Simulation summary

Al<sub>2</sub>Te<sub>3</sub> (space group No. 109), +3.6% uniaxial strain along [110] by DFT (PBEsol) -> cell volume per atom 34.6 Å³/atom
BeCdP4SiSn (space group I-4, tetragonal) by TASK -> calculated minimum direct band gap 2.237 eV
SrCuInS3 (space group Cmcm), -1% uniaxial strain along [001] by DFT (PBEsol) -> E<sub>strain</sub> 0.493 meV per atom, applied uniaxial stress (σ > 0 for tension) -0.708 GPa
alpha-O<sub>4</sub>Sr<sub>2</sub>V (space group No. 139), +1.5% biaxial strain in the (001) plane, other dimensions held by PBEsol+DMFT -> largest paramagnetic-state d-shell local moment at long times 0.721 μ_B, maximum instantaneous local moment of a d shell 1.578 μ_B, quasiparticle mass renormalization 2.193
Ni3Li (space group Pmm2) by DFT-LDA -> average DOS within approximately ±0.2 eV of the Fermi level 1.184 states/eV per atom, mean magnitude of the group velocity on the Fermi surface 1.953 10⁵ m/s, spin polarization ratio near the Fermi energy -48.09 %, G<sub>Hill</sub> 69.56 GPa, Hill Young's modulus E<sub>H</sub> 183.8 GPa, largest on-site spin moment 0.440 μ_B
Ta2Nb9 (space group C2/m), +4.5% uniaxial strain along [001], other dimensions held by DFT (PBEsol) -> average DOS within approximately ±0.4 eV of the Fermi level 1.448 states/eV per atom, E<sub>strain</sub> 22.91 meV per atom, applied uniaxial stress (σ > 0 for tension) 9.414 GPa
Ni<sub>3</sub>Rh (space group No. 59) by r2SCAN meta-GGA -> formation energy per atom 0.02 eV/atom
MgIrZn2O6 (space group R3) by MACE-MPA-0 (machine-learned potential) (remark: without LO-TO splitting) -> highest phonon wavenumber at q = 0 (without LO–TO splitting) 644 cm⁻¹
CoRhNi10 (space group I4/mmm), +2.25% shear strain between [001] and [110] by r2SCAN meta-GGA -> average DOS within approximately ±0.4 eV of the Fermi level 1.067 states/eV per atom, spin polarization ratio near the Fermi energy -74.00 %, largest on-site spin moment 2.117 μ_B, E<sub>strain</sub> 2.543 meV per atom, shear stress τ 3.295 GPa
CoNiCu4Al4 (space group Cm), +1% uniaxial strain along [001] by r2SCAN meta-GGA -> calculated bandgap 0.00 eV
CoCuSb<sub>3</sub> (space group No. 186) by MACE-MPA-0 (machine-learned potential) -> formation energy per atom 0.03 eV/atom
CoGeMn (space group No. 107) by DFT (PBEsol) -> unit-cell parameter a 2.807 angstrom, lattice parameter c 8.839 angstrom, density 8.893 g/cm^3, average nearest-neighbor distance ⟨d<sub>NN</sub>⟩ 2.436 angstrom
Fe<sub>2</sub>GaGeNi<sub>12</sub> (space group No. 139) by DFT (PBEsol) -> density 9.213 g/cm^3, average nearest-neighbor distance ⟨d<sub>NN</sub>⟩ 2.459 angstrom, unit-cell parameter a 4.968 angstrom, lattice parameter c 13.99 angstrom, mean Ge-site bond distance (CN = 12) 2.495 angstrom
Mo<sub>3</sub>Ni<sub>2</sub>O<sub>8</sub> (space group No. 186) by MS-PBEl (remark: doubtful: a label or description may not fit the structure that was computed) -> average DOS within approximately ±0.4 eV of the Fermi level 0.267 states/eV per atom, spin polarization ratio near the Fermi energy -59.59 %, largest on-site spin moment 1.643 μ_B [lab value: ordered moment = 1.1 μB (hexagonal, polar honeycomb M2Mo3O8 type, single crystal, for Ni, 2 K, single-crystal neutron diffraction)]
FeMn<sub>3</sub>Nb<sub>4</sub> (space group No. 47), +1.6% biaxial strain in the (010) plane by DFT (PBEsol) -> unit-cell parameter a 3.080 angstrom, unit cell dimension b 4.205 angstrom, lattice parameter c 8.669 angstrom, density 8.759 g/cm^3, average nearest-neighbor distance ⟨d<sub>NN</sub>⟩ 2.606 angstrom, shortest center-to-vertex distance in the Mn coordination polyhedron 2.606 angstrom
Sb3Se4 (space group P63/m) by DFT (PBEsol) (remark: without LO-TO splitting) -> highest phonon wavenumber at q = 0 (without LO–TO splitting) 194 cm⁻¹